1. rock-salt tin selenide, (001)-oriented surface, 15.0 Å thick: HSE06 calculated energy gap 0.37 eV [experiment: bulk SnSe (phase not stated): band gap 0.9 eV (indirect, bulk)]
2. trigonal silver subfluoride (P-3m1, #164), (11-20)-oriented surface, 5.8 Å thick: LDA calculated energy gap 0.00 eV [experiment: bulk Ag2F (P-3m1): band gap 0 eV (a metal, no gap)]
3. GaAl2As3 (P3m1), (11-20) surface, 6.0 Å film: LDA calculated energy gap 0.24 eV
4. aluminum arsenide: HSE06 calculated energy gap 2.12 eV [experiment: band gap 2.16 eV (approximate)]
5. orthorhombic ordered Cd0.5Zn0.5F2 (Cmmm, #65), (100)-oriented surface, 13.9 Å thick: PBE0@PBE calculated energy gap 5.38 eV
6. tetragonal ordered GaP0.25As0.5Sb0.25 (P-42m, #111): PBEsol (remark: doubtful: the gap is so narrow that the bands may be crossed or inverted) calculated energy gap 0.11 eV
7. V2CN (P4/mmm), (110) surface, 10.3 Å film: PBEsol calculated energy gap 0.00 eV
8. tetragonal lithium iron arsenide (P4/nmm, #129), (100)-oriented surface, 5.6 Å thick: LDA (remark: doubtful) calculated energy gap 0.00 eV
9. orthorhombic CsCNS (Pnma, #62), (100)-oriented surface, 4.0 Å thick: PBEsol calculated energy gap 4.36 eV
10. rhombohedral ordered AlP0.5As0.5 (R3m, #160), (11-20)-oriented surface, 11.8 Å thick: HSEsol calculated energy gap 1.70 eV
11. MgHgTe2 (R3m), (11-20) surface, 6.9 Å film: LDA calculated energy gap 1.36 eV
12. PdAu3 (Fm-3m): PBE calculated energy gap 0.00 eV
13. Bi2Te3 (R-3m): LDA calculated energy gap 0.18 eV [experiment: band gap 0.13 eV (trigonal)]
14. trigonal Al2NP (P3m1, #156), (11-20)-oriented surface, 6.9 Å thick: r2SCAN calculated energy gap 1.99 eV
15. YScNb2O8 (P2): GW (G0W0 from PBE) calculated energy gap 5.03 eV
16. rhombohedral ordered InSe0.5S0.5 (R3m, #160), two-dimensional structure, 2 ML: HSE06@PBE calculated energy gap 1.80 eV